MACE-MPA-0 (machine-learned potential) run on PbTi2NbO6 (lead titanium niobium oxide) (space group No. 123) finished: lowest optical phonon at the zone centre (negative if imaginary) = -256.9 cm⁻¹
optB88-vdW run on WMoO4 (tungsten molybdenum oxide) (space group No. 187), -2% isotropic strain within the (0001) plane finished: volume = 11 Å³ per atom
DFT-r2SCAN run on ZrWC (zirconium tungsten carbide) (space group No. 156), -0.75% isotropic strain within the (11-20) plane finished: strain normal to the (11-20) plane = 0.558 %
GFN1-xTB (tight binding) run on CoGeNi3Si3 (space group No. 6) (remark: doubtful: it relaxed to a cell whose proportions differ from the given one's by over 8%) finished: volume = 13 Å³ per atom
MACE-MPA-0 (machine-learned potential) run on Pb2HfTiO6 (lead hafnium titanium oxide) (space group No. 107) finished: formation energy = -2.6 eV per atom
DFT-r2SCAN run on La2FeTiO6 (lanthanum iron titanium oxide) (space group No. 225) finished: volume = 12 Å³ per atom
rev-vdW-DF2 run on Ge4S3SnTe2 (space group No. 160), [1-100] axis strained uniaxially by -3% finished: mean transverse strain = 1.165 %
DFT-PBEsol run on LaZnFeO4 (space group R3m) finished: density of states within about 0.2 eV of the Fermi level = 0.367 states/eV per atom, spin polarisation near the Fermi level = 15.89 %, largest spin moment on one atom = 3.341 μB
SevenNet-0 (machine-learned potential) run on LuScTe2 (lutetium scandium telluride) (space group No. 166) finished: volume = 27 Å³ per atom
DFT-PBE run on PtRuGeSi (space group Pm) (remark: doubtful) finished: density of states within about 0.2 eV of the Fermi level = 0.148 states/eV per atom
DFT-PBE run on LiNi2P (lithium nickel phosphide) (space group No. 165) finished: largest spin moment on one atom = 0.000 μB
GFN1-xTB (tight binding) run on Ge3Si5 (space group No. 35), [010] axis strained uniaxially by +0.8% finished: calculated smallest direct gap = 0.281 eV
DFT-r2SCAN run on O5Sb2 (space group No. 14), at p = 2.5 GPa finished: volume = 11 Å³ per atom [observed: O5Sb2 (C2/c) at ambient pressure: volume = 11.37 Å³/atom (diffraction)]
optB88-vdW run on PbHfO3 (space group P4mm) (remark: without LO-TO splitting) finished: highest zone-center phonon frequency = 559 cm⁻¹
DFT-PBE run on Ruddlesden-Popper Fe2O6Sr3, +2.4% isotropic strain within the (110) plane (remark: doubtful) finished: density of states within about 0.4 eV of the Fermi level = 0.329 states/eV per atom, spin polarisation near the Fermi level = -59.41 %
WC run on RuCu9Al2 (space group P-3m1) finished: density of states within about 0.4 eV of the Fermi level = 0.480 states/eV per atom
DFT-PBEsol run on CuInF4 (copper indium fluoride) (space group No. 12), -0.8% isotropic strain within the (001) plane finished: strain normal to the (001) plane = 0.479 %
PET-OMat-S (machine-learned potential) run on ScHfFe4 intermetallic (space group No. 216) finished: lowest optical phonon at the zone centre (negative if imaginary) = 138.6 cm⁻¹
rev-vdW-DF2 run on PbSSeSn (space group No. 6), -2.25% axial strain along [010] at fixed cross-section (remark: doubtful: the k-points may have missed a band edge, or a crossing of bands) finished: mean electron effective mass = 0.21 electron masses
PET-OMat-S (machine-learned potential) run on CsCl-type CoFe finished: volume = 11 Å³ per atom [observed: volume = 11.66 Å³/atom (diffraction)]
DFT-PBE run on TiWAl6 intermetallic (space group No. 123), -0.8% isotropic strain within the (001) plane finished: calculated band gap = 0.0 eV
DFT-PBEsol run on Na4BaS2I2 (space group P4/mmm) finished: calculated band gap = 1.9 eV
DFT (LDA) run on IrOTe (space group No. 156) (remark: doubtful: it includes the strain energy of another functional's geometry) finished: formation energy = -0.1 eV per atom
PBE0@PBE run on α-PbO (space group P4/nmm), +2.25% biaxial strain in the (001) plane, other dimensions held finished: calculated smallest direct gap = 3.872 eV [observed: unstrained PbO (P4/nmm): smallest direct gap = 2.84 eV (300 K, optical absorption)]
DFT-PBEsol run on Co2PdNiGe4 (cobalt palladium nickel germanide) (space group No. 6), [010] axis strained uniaxially by -1% finished: longest distance from Ni to its first shell of neighbours = 2.864 Å, mean transverse strain = 0.416 %
AM05 run on N2SiZn (space group No. 156) finished: volume = 10 Å³ per atom
PBE+D3(BJ) run on LiAgCl2 (space group R-3m) finished: elastic constant C13 = 35.62 GPa, elastic constant C33 = 67.03 GPa, elastic constant C44 = 16.04 GPa, Poisson's ratio (Hill average) = 0.351, longitudinal speed of sound in a polycrystal = 3.809 km/s, transverse speed of sound in a polycrystal = 1.824 km/s
DFT-PBEsol run on GeMg2O6Si (space group No. 146) finished: calculated smallest direct gap = 4.801 eV
vdW-DF-cx run on V2W3N5 (space group P-6m2), +1.2% uniaxial strain along [0001] finished: density of states within about 0.2 eV of the Fermi level = 0.369 states/eV per atom
DFT-PBE run on simple cubic Sb finished: lattice constant a = 3.115 Å, density = 6.691 g/cm³, mean distance to the nearest neighbour = 3.115 Å [observed: a = 3.16 Å (diffraction); Sb (grey, R-3m): density = 6.69 g/cm³]
PET-OMat-S (machine-learned potential) run on CuPt-ordered GaInSb2 (space group No. 160) (remark: without LO-TO splitting) finished: highest zone-center phonon frequency = 193 cm⁻¹
DFT-PBE run on AsNb2P (space group No. 44), +3% axial strain along [010] at fixed cross-section finished: density of states within about 0.2 eV of the Fermi level = 0.179 states/eV per atom